Calculated properties

| compound | space group | case | theory | result | experimental value |
|---|---|---|---|---|---|
| Be2SnAs5 | P2/m | temperature: 300 | Boltzmann equation in PET-MAD, on a structure that the potential relaxed and DFT didn't | share of the lattice thermal conductivity that is tunnelling between modes at 300 K by the Boltzmann equation in a learned potential 0.47 %; share of the heat-carrying phonons' scattering that is by four-phonon collisions at 300 K by the Boltzmann equation in a learned potential 6.2 %; free path beyond which half of the heat is carried at 300 K by the Boltzmann equation in a learned potential 109.5 nm; lattice thermal conductivity along a at 300 K by the Boltzmann equation in a learned potential 10.61 W/(m K); lattice thermal conductivity along b at 300 K by the Boltzmann equation in a learned potential 29.94 W/(m K); lattice thermal conductivity along c at 300 K by the Boltzmann equation in a learned potential 6.30 W/(m K) | - |
| K7Ba5Cu7O12 | Cm | - | r2SCAN+U | shear modulus 21 GPa; Young's modulus 56 GPa | - |
| ordered Cs0.5K3.5Br | R-3m | (10-14) facet | r2SCAN | surface energy 0.13 J/m2 | - |
| Mn4Si7 | P-4c2 | - | r2SCAN | computed least direct gap 1.07 eV | Mn4Si7 (P-4c2): smallest direct gap 0.9 eV (film, optical absorption) |
| Ag3TaS4 | Pnma | - | r2SCAN+rVV10 | volume 22.2 Å³/atom | - |
| KAu (potassium auride) | Fm-3m | - | r2SCAN+rVV10, without spin-orbit coupling, averaged at 300 K, over all directions | mean hole mass 1.98 mₑ | - |
| ordered SnTe0.5Se0.5 | P21/c | temperature: 600, bands: hse06, carriers: electrons, doping: 19 | AMSET without the carriers' screening of phonons (r2SCAN's bands fitted to HSE06's, with spin-orbit coupling) | rate at which polar phonons scatter electrons in the pure crystal at 600 K 60.7 per ps; Seebeck coefficient with 10¹⁹ electrons per cm³ at 600 K by AMSET -303 μV/K | - |
| ordered MgTe0.8S0.2 | I-4m2 | - | r2SCAN+rVV10 | density 3.57 g/cm³; energy above competing phases 38 meV/atom; cohesive energy 3.34 eV/atom | - |